{"formula": "GeSi2", "sg": "C2/m", "xc": "HSE06", "calculated energy band gap [eV]": 1.08}
{"formula": "N2O3Sc4", "sg": "C2/m", "xc": "PBEsol", "average high-frequency dielectric constant": 6.017, "long-wavelength index of refraction (isotropic average)": 2.453}
{"formula": "Li2Se3Si", "sg": "Imm2", "xc": "AM05", "remark": "doubtful: it includes the strain energy of another functional's geometry", "ΔHf [eV atom⁻¹]": -0.84}
{"formula": "Cd6SeTe5", "sg": "P-4m2", "xc": "TASK", "hole conductivity effective mass (directional harmonic mean) [m₀]": 0.276}
{"formula": "I4MgV", "sg": "P2/m", "xc": "rVV10", "max. atomic spin moment ms [μ_B]": 2.741}
{"formula": "C4Hf2NbV", "sg": "Pmmm", "xc": "HSE06", "remark": "doubtful: it includes the strain energy of another functional's geometry", "ΔHf [eV atom⁻¹]": -0.72}
{"formula": "HgMgS4Zn2", "sg": "R3m", "xc": "LDA", "hole conductivity effective mass (directional harmonic mean) [m₀]": 0.408}
{"formula": "AgNbTa", "sg": "P4/nmm", "xc": "r2SCAN", "bulk resistivity × MFP, c direction [10⁻¹⁶ Ω m²]": 14.15}
{"formula": "Au3Sb", "sg": "Pmmn", "xc": "LDA", "D(E) averaged from about 0.2 eV below to about 0.2 eV above EF [states/eV per atom]": 0.370}
{"formula": "Mo2N2TiV", "sg": "Imm2", "xc": "PBEsol", "ΔHf [eV atom⁻¹]": -0.84}
{"formula": "HfPd", "sg": "P2_1/m", "xc": "r2SCAN+SOC", "D(E) averaged from about 0.4 eV below to about 0.4 eV above EF [states/eV per atom]": 0.597}
{"formula": "Cu2HgSiSe2Te2", "sg": "Fmm2", "xc": "PBEsol", "B0 [GPa]": 61}
{"formula": "AlOSc3", "sg": "P6_3/mmc", "xc": "r2SCAN", "intrinsic resistivity at 300 K [μΩ cm]": 87.2}
{"formula": "Al2Ti3Zn", "sg": "Cmmm", "xc": "HSE12s", "calculated energy band gap [eV]": 0.00}
{"formula": "calcite-type magnesium carbonate", "case": "at a pressure of 15 GPa", "xc": "HSE06", "calculated minimum direct energy gap [eV]": 7.557}
{"formula": "BaILuO6", "sg": "P312", "case": "+2% (0001) biaxial strain", "xc": "PBEsol", "remark": "without LO-TO splitting", "maximum zone-center phonon frequency (no LO-TO splitting) [cm⁻¹]": 656}
{"formula": "BaGe2MgPt", "sg": "I-4m2", "xc": "PBEsol", "ΔHf [eV atom⁻¹]": -0.63}
{"formula": "Ca2ScTaO6", "sg": "P4/mmm", "xc": "SOGGA", "remark": "without LO-TO splitting", "maximum zone-center phonon frequency (no LO-TO splitting) [cm⁻¹]": 886}
{"formula": "As2CaCu2", "sg": "P-3m1", "xc": "PBEsol", "D(E) averaged from about 0.2 eV below to about 0.2 eV above EF [states/eV per atom]": 0.575, "ħω_p (directional average) [eV]": 4.400, "unscreened plasma energy in the basal plane [eV]": 4.950, "Drude plasma energy ħω_p along the c axis [eV]": 3.011, "orientation-averaged ρλ product [10⁻¹⁶ Ω m²]": 13.30, "ρ0λ within the basal plane [10⁻¹⁶ Ω m²]": 10.39}
{"formula": "Ag3GaIn2S6", "sg": "C2/m", "xc": "r2SCAN", "average high-frequency dielectric constant": 6.651, "long-wavelength index of refraction (isotropic average)": 2.579}
{"formula": "Al7As5Sb2", "sg": "R3m", "case": "at 6 GPa", "xc": "PBEsol", "mean atomic volume [Å³/atom]": 22.7}
{"formula": "HfMnPtTi", "sg": "P4mm", "xc": "OFR2", "ΔHf [eV atom⁻¹]": -0.66}
{"formula": "B2 ruthenium aluminide", "sg": "Pm-3m", "xc": "PET-OMAD-S (machine-learned potential)", "GH [GPa]": 98.93, "modulus of elasticity (Hill average) [GPa]": 255.6, "c11 [GPa]": 299.7, "c12 [GPa]": 157.2, "c44 [GPa]": 123.2, "VRH Poisson's ratio": 0.292, "experiment": "shear modulus = 106 GPa (polycrystal, experimental column of Table 8), Young's modulus = 271 GPa (polycrystal, experimental column of Table 8), Poisson's ratio = 0.28 (polycrystal, experimental column of Table 8)"}
{"formula": "strontium trisulfide", "sg": "Aea2", "xc": "HSE06", "ΔHf [eV atom⁻¹]": -1.12}